Simulation summary

Task: estimate the TPSS result for AlNbO2Se2 in Cmmm (remark: doubtful: it includes the strain energy of another functional's geometry).
Answer: enthalpy of formation -1.42 eV per atom

Q: What does PBEsol give for B1 indium nitride?
A: The bulk modulus K is 179 GPa.
When it is measured, the bulk modulus is 170 GPa.

Task: estimate the PBEsol result for ScTaCl8 in P2.
Answer: me* 2.58 m0

Task: estimate the PET-MAD-S 1.6 (machine-learned potential) result for spinel FeNi2S4 (-0.5% isotropic strain within the (110) plane).
Answer: elastic strain energy 0.501 meV/atom and half-trace of the in-plane stress tensor (compression negative) -1.140 GPa

Q: What does rev-vdW-DF2 give for CdI2-type iron(II) bromide in P-3m1 (+1% uniaxial deformation along [11-20])?
A: The lattice parameter a is 3.676 angstrom, the cell length c is 6.198 angstrom, the density ρ is 4.906 g cm⁻³, the mean nearest-neighbour (NN) spacing is 2.598 angstrom, the shortest Br–X distance (X in the first shell) is 2.598 angstrom and the maximum first-shell bond length around bromine is 2.609 angstrom.
Experiment gives unstrained FeBr2 (C6, P-3m1) a density of 4.636 g/cm³. Experiment gives unstrained FeBr2 (CdI2 type, P-3m1) a = 3.772 Å.

Task: estimate the PBEsol result for CdHgS2 in P3m1 (remark: without LO-TO splitting).
Answer: maximum zone-center phonon frequency (no LO-TO splitting) 290 cm-1

Q: What does PBEsol give for matlockite-type PbFI?
A: The calculated minimum direct energy gap is 1.865 eV.

Task: estimate the HSEsol result for HfSiC2 in P63mc (under 6 GPa).
Answer: calculated minimum direct energy gap 1.753 eV